{"formula": "VPtNi(1 1 0) slab", "sg": "Pmmm", "case": "8.5 Å film", "xc": "DFT-r2SCAN", "calculated energy gap [eV]": 0.0}
{"formula": "rutile-type SiO2(1 0 0) slab", "case": "14.7 Å film", "experiment": "bulk SiO2 (P42/mnm): optical gap 8.75 eV (single crystal, 290 K, optical absorption threshold)", "xc": "LAK", "calculated energy gap [eV]": 5.5}
{"formula": "Th4O4SeS3", "sg": "I4mm", "xc": "HSE03", "calculated energy gap [eV]": 1.7}
{"formula": "zinc-blende CdTe(1 1 0) slab", "case": "11.4 Å film", "experiment": "bulk CdTe (F-43m): band gap 1.49 eV (300 K)", "xc": "HSE06@PBE", "calculated energy gap [eV]": 2.0}
{"formula": "khatyrkite (Al2Cu)", "case": "(1 0 0) surface, 6.0 Å film", "experiment": "bulk Al2Cu (Al2Cu type, I4/mcm): band gap 0 eV (a metal, no gap)", "xc": "PBEsol+D3(BJ)", "calculated energy gap [eV]": 0.0}
{"formula": "zinc-blende MgSe(1 1 0) slab", "sg": "F-43m", "case": "12.6 Å film", "experiment": "bulk MgSe (zincblende, F-43m): band gap 4.0 eV", "xc": "RPBE", "calculated energy gap [eV]": 2.9}
{"formula": "AlGa3N2As2", "sg": "Fmm2", "xc": "DFT-PBEsol", "calculated energy gap [eV]": 0.0}
{"formula": "SnSi2Ge3", "sg": "F222", "xc": "DFT-PBEsol", "remark": "doubtful: the gap is so narrow that the bands may be crossed or inverted", "calculated energy gap [eV]": 0.1}
{"formula": "SrHBr", "sg": "P4/nmm", "xc": "DFT-r2SCAN", "calculated energy gap [eV]": 4.3}
{"formula": "diamond cubic Si(1 1 1) slab", "sg": "Fd-3m", "case": "15.8 Å film, hydrogen-capped", "experiment": "bulk Si (diamond cubic, Fd-3m): band gap 1.1 eV", "xc": "DFT-r2SCAN", "calculated energy gap [eV]": 1.1}
{"formula": "Nowotny–Juza LiZnAs", "experiment": "band gap 1.51 eV (300 K, optical absorption edge)", "xc": "DFT-HSE06", "calculated energy gap [eV]": 1.4}
{"formula": "TaNbN2(0 1 0) slab", "sg": "Imm2", "case": "8.6 Å film", "xc": "DFT-HSE06", "remark": "doubtful: the step to a band edge, which was taken from another method's bands, may not hold here", "calculated energy gap [eV]": 0.0}
{"formula": "β-Si3N4(0001) slab", "sg": "P63/m", "case": "7.3 Å film", "experiment": "bulk Si3N4 (amorphous): band gap 5.0 eV (298 K)", "xc": "DFT-HSE06", "calculated energy gap [eV]": 3.3}
{"formula": "Cd2MgSeTe2(11-20) slab", "sg": "P3m1", "case": "9.1 Å film", "xc": "HSE06@PBE", "calculated energy gap [eV]": 2.2}
{"formula": "W2MoSi6", "sg": "C222", "xc": "HSEsol", "calculated energy gap [eV]": 0.3}
{"formula": "MnTe", "sg": "P63/mmc", "case": "(11-20) surface, 8.3 Å film", "experiment": "MnTe (P63/mmc): band gap 1.3 eV (roughly, an indirect gap, at liquid-helium temperature, on a bulk sample)", "xc": "HSEsol", "remark": "not the ground state", "calculated energy gap [eV]": 0.0}
{"formula": "K", "sg": "Im-3m", "experiment": "band gap 0 eV (bcc, a metal, no gap)", "xc": "DFT-r2SCAN", "calculated energy gap [eV]": 0.0}
{"formula": "Cu2InGaO4", "sg": "P-3m1", "xc": "DFT-PBE", "calculated energy gap [eV]": 0.5}
{"formula": "β-Ge3N4", "sg": "P63/m", "case": "(0001) surface, 7.7 Å film", "xc": "PBE0@PBE", "calculated energy gap [eV]": 2.8}
{"formula": "rutile TiO2(1 0 0) slab", "case": "6.9 Å film", "experiment": "bulk TiO2 (rutile, P42/mnm): band gap 3.05 eV (crystalline)", "xc": "DFT-PBEsol", "calculated energy gap [eV]": 2.2}
{"formula": "LaSO(1 1 0) slab", "sg": "Cmce", "case": "10.7 Å film", "experiment": "bulk LaSO (Cmce): band gap 2.56 eV (powder, diffuse reflectance)", "xc": "DFT-r2SCAN", "calculated energy gap [eV]": 2.2}
{"formula": "Zn3CdO4", "sg": "P-43m", "experiment": "Zn3CdO4 (alloy, P63mc): band gap 2.46 eV (film, near-band-edge luminescence)", "xc": "SCAN", "calculated energy gap [eV]": 0.7}
{"formula": "Zn2In2Se3S", "sg": "P4/mmm", "xc": "BLYP", "calculated energy gap [eV]": 0.0}
{"formula": "WSSe", "sg": "R3m", "case": "free-standing 2D crystal, 3 layers", "experiment": "WSSe (R3m): optical gap 1.84 eV (film, 1 layer, photoluminescence band centre)", "xc": "HSE06@PBE", "calculated energy gap [eV]": 1.0}